Calculated properties

According to r²SCAN+U, a neutral oxygen vacancy in wolframite-type WNiO4 (O-rich) has a formation energy E_f of 5.33 eV.
According to r2SCAN meta-GGA, the (11-20) surface of Hf2W3Al [R-3m] has a surface energy per unit area of 2.65 J/m².
According to r²SCAN+rVV10, tetragonal Cd2TlLiSe4 [I-42m] has a total magnetic moment per atom of 0.00 μ_B/atom.
At the r²SCANh level, triclinic ReW7Mg23AgO48 [P1] shows an enthalpy of formation of -2.61 eV atom⁻¹.
According to r²SCAN+rVV10, orthorhombic BiRb2Sb [P212121] has an enthalpy of formation of -0.52 eV atom⁻¹.
As measured, V2O5 (Pmmn) has a bulk modulus of 50 GPa. According to r2SCAN meta-GGA, tetragonal V2O5 [I4/m] has a bulk modulus K of 34 GPa.
At the r2SCAN meta-GGA level, monoclinic AuAsTeO6 [C2] shows a total magnetic moment per atom of 0.00 μ_B/atom.
At the r2SCAN meta-GGA level, the (101) surface of ZrAl2Si [Pmma] shows an E_vac − E_F of 4.36 eV.
According to r2SCAN meta-GGA, trigonal Bi3Na3Se4S2 [P-3m1] has a clamped-ion permittivity ε_∞ computed with the r2SCAN functional of 8.78.
At the r2SCAN meta-GGA level, monoclinic TaLi2NaSi4O12 [P21] shows a crystallographic density D_x of 3.84 g cm⁻³, a ΔE vs. competing phases of 29 meV atom⁻¹ and an E_coh of 6.13 eV atom⁻¹.
According to r²SCAN+rVV10, orthorhombic MnBrCl [Pmmn] has a total magnetic moment per atom of 0.00 μ_B/atom.
At the r2SCAN meta-GGA level, the (10-11) surface of Mg13Zn13In2Te14Se14 [R3] (remark: may be polar) shows a surface energy per unit area of 0.49 J/m².
In experiments on VO(SO4) (P4/n), the volume is 11.48 Å³/atom (diffraction). According to r²SCAN+U, alpha-VO(SO4) [P4/n] has an average volume per atom of 11.4 A^3/atom.
According to r²SCAN+rVV10, monoclinic W2RbO6F [C2] has a theoretical minimum direct energy gap of 3.47 eV.
According to r2SCAN meta-GGA, orthorhombic BeZnTe2 [Pna21] has a crystallographic density D_x of 5.38 g cm⁻³, a ΔE vs. competing phases of 11 meV atom⁻¹ and an E_coh of 2.96 eV atom⁻¹.
According to r2SCAN meta-GGA, Cu5AuGa2Al4O12 [P2/m] has an enthalpy of formation of -1.99 eV atom⁻¹.
At the r²SCAN+rVV10 level, monoclinic Ca3Mn2C5N10 [C2/m] shows a total magnetic moment per atom of 0.00 μ_B/atom.
At the HSE06+D3 level, RhPdCu3Be5 [R3m] shows an average volume per atom of 9.7 A^3/atom.
According to PET-MAD, monoclinic Hf3N4 [C2/m] (temperature: 1600) has a max(α_a, α_b, α_c) − min(α_a, α_b, α_c) for 300–1600 K (MD, universal ML potential) of 2.2 ×10⁻⁶ K⁻¹.
According to r²SCAN+D4, monoclinic Sb2OSe2 [C2/m] has a crystallographic density D_x of 5.74 g cm⁻³ and a ΔE vs. competing phases of 6 meV atom⁻¹.
According to DFT (PBEsol), the (100) surface of Ti2ReN4 [P4/nmm] has an E_vac − E_F of 3.91 eV.
At the G0W0 with spin-orbit coupling level, Zn2Be8Se7S3 [P2] shows a theoretical bandgap energy of 4.09 eV.
At the r2SCAN meta-GGA level, monoclinic V2Ti3MgSi2O16 [P21/c] shows a total magnetic moment per atom of 0.00 μ_B/atom.
According to r²SCAN+rVV10, perovskite ScLaO3 has an enthalpy of formation of -3.91 eV atom⁻¹.
At the r2SCAN meta-GGA level, alpha-ZnP2 (110) [P43212] shows a surface energy per unit area of 0.84 J/m².
At the r²SCAN+rVV10 level, orthorhombic AlGe2Se6 (112) [C222] shows a surface energy per unit area of 0.29 J/m².
According to DFT (PBEsol), orthorhombic VTa3AsP3 [Pmm2] has a total magnetic moment per atom of 0.00 μ_B/atom.
At the r²SCAN+U level, Ni29Ir2O32 [C2/m] shows a total magnetic moment per atom of 0.10 μ_B/atom.
At the r2SCAN meta-GGA level, orthorhombic GaInO3 [Pnma] shows a crystallographic density D_x of 7.35 g cm⁻³, a ΔE vs. competing phases of 58 meV atom⁻¹ and an E_coh of 4.66 eV atom⁻¹.
Experiment gives Zn0.8Mg0.2O (alloy, Fm-3m) a smallest direct gap of 4.73 eV (film, abstract says band gap). According to HSE06 hybrid DFT, tetragonal Zn4MgO5 [P42/m] has a theoretical minimum direct energy gap of 2.97 eV.
According to r²SCAN+rVV10, Al2SeS2 [Cc] has a bulk modulus K of 39 GPa.
At the r2SCAN meta-GGA level, cubic Pt3Ir6Ti7N3 [Pm-3m] shows an average volume per atom of 13.2 A^3/atom.